DFT results

Formula	Space group	Functional	Remark	Average volume per atom [Å3/atom]	experiment
AlN	P-6m2	DFT-LDA	doubtful: it relaxed to a cell whose proportions differ from the given one's by over 8%	11.1	AlN (P63mc): volume = 10.43 Å³/atom (diffraction)
BiGe₂SbTe₅	Cm, no. 8	DFT (PBEsol)	-	30.6	-
AlBaO₆PbTa	F4̄3m, no. 216	r2SCAN meta-GGA	-	12.4	-
ordered Hg₀.₅Zn₀.₅S	P6₃mc, no. 186	PET-OMat-S (machine-learned potential)	-	23.4	-
PW	P6₃mc, no. 186	DFT (PBEsol)	-	15.9	PW (Pnma): volume = 14.39 Å³/atom (diffraction)
2H-GaP	-	DFT (PBE)	-	21.3	GaP (F-43m): volume = 20.24 Å³/atom (diffraction)
PbSiCTe	R3m	r2SCAN+rVV10	-	26.6	-
cubic GaSb	-	revTPSS	-	28.7	-
GeHfN₈Sn₄	Pm, no. 6	DFT (PBEsol)	-	15.8	-
InGaAsSb	R3m	MACE-MPA-0 (machine-learned potential)	-	30.2	-
VAu4	I4/m	DFT (PBEsol)	-	16.6	-
Nb2O5	Pmmn	MACE-MPA-0 (machine-learned potential)	-	14.7	Nb2O5 (C2/c): volume = 11.91 Å³/atom (diffraction)
Rb2Tl2BrCl5	I4mm	PBEsol+D3(BJ)	-	33.5	-
AlHf₃N	Cmcm, no. 63	PET-OMAD-S (machine-learned potential)	-	16.4	-
C	Fd3̄m, no. 227	r2SCAN meta-GGA	-	5.6	volume = 5.67 Å³/atom (323 K, diffraction)
AgMg₂	I4/mmm, no. 139	SevenNet-0 (machine-learned potential)	-	19.8	-